With HSE06, we obtain for the pyrite-type GeN2 (0 0 1) surface (Pa-3) (7.0 Å slab) an ionization potential (IP) of 5.47 eV.
With PBEsol, we obtain for a neutral tellurium vacancy (V_Te) (site 2 of 2) in a sheet of ordered MoSe1.6Te0.4 (supercell size: 30 atoms) (remark: doubtful) an ionization potential (IP) of 5.14 eV.
Calculations on a 2D sheet of Sn2PtS4Se2 with LDA (remark: doubtful) yield an ionization potential (IP) of 6.15 eV.
Calculations on the RhNbO4 (0 0 1) surface (P2/c) (10.2 Å slab) with PBEsol yield an ionization potential (IP) of 5.85 eV.
Calculations on a (11-20)-cut slab of ScCuO2 (thickness of about 10 Å, with substitution of the outermost Sc by In) with PBEsol yield an ionization potential (IP) of 4.54 eV.
Calculations on the YLuO3 (0001) surface (R-3) (5.0 Å slab) with PBEsol yield an ionization potential (IP) of 3.21 eV.
With PBEsol, we obtain for a (001)-cut slab of sodium antimony disulfide (approximately 11 Å thick) an ionization potential (IP) of 4.63 eV.
With HSE06+D3, we obtain for a 2D sheet of zirconium diselenide (P-6m2) (thickness 1 layer) an ionization potential (IP) of 6.95 eV. Experimentally, ZrSe2 (P-3m1) has an ionisation energy of 6.12 eV (single crystal, (001) face, photoemission).
With HSEsol, we obtain for a 2D sheet of Te2Se (R3m) (thickness 1 layer) (remark: doubtful) an ionization potential (IP) of 6.00 eV.
With PBEsol, we obtain for the SrNiF6 (11-20) surface (R-3m) (10.7 Å slab) an ionization potential (IP) of 8.63 eV.
With WC, we obtain for the thallous fluoride (0 1 0) surface (Pmmn) (13.3 Å slab) an ionization potential (IP) of 5.51 eV.
Calculations on the LaSnSe (1 0 0) surface (P4/nmm) (4.2 Å slab) with HSE12 yield an ionization potential (IP) of 5.12 eV.
Calculations on the Cd2HgZn2S5 (0 1 0) surface (Cm) (7.9 Å slab) with r2SCAN+D3(BJ)-ATM yield an ionization potential (IP) of 6.16 eV.
Calculations on the B2CS (1 1 0) surface (I-42d) (10.2 Å slab) with HSE06 yield an ionization potential (IP) of 5.64 eV.
Calculations on the (11-20) surface of LaRuSbO6 (P312) (7.9 Å film) with HSE06 yield an ionization potential (IP) of 6.35 eV.
With HISS, we obtain for a (11-20)-cut slab of SrAlSiH (thickness of about 8 Å, with substitution of the outermost H by Cl) an ionization potential (IP) of 4.71 eV.